Computed values

In experiments on CaNiH3 (Pm-3m), the volume is 8.96 Å³/atom (diffraction). According to DFT-LDA, perovskite CaNiH₃ (compare: mixture) has a V_LDA of 8.14 Å^3/atom and a LDA-calculated formation enthalpy ΔH_f at 0 K of -0.675 eV per atom.
At the DFT-LDA level, BiSn₂Te₂ (R3m) (compare: mixture) shows a V_LDA of 29.93 Å^3/atom and a LDA-calculated formation enthalpy ΔH_f at 0 K of -0.094 eV per atom.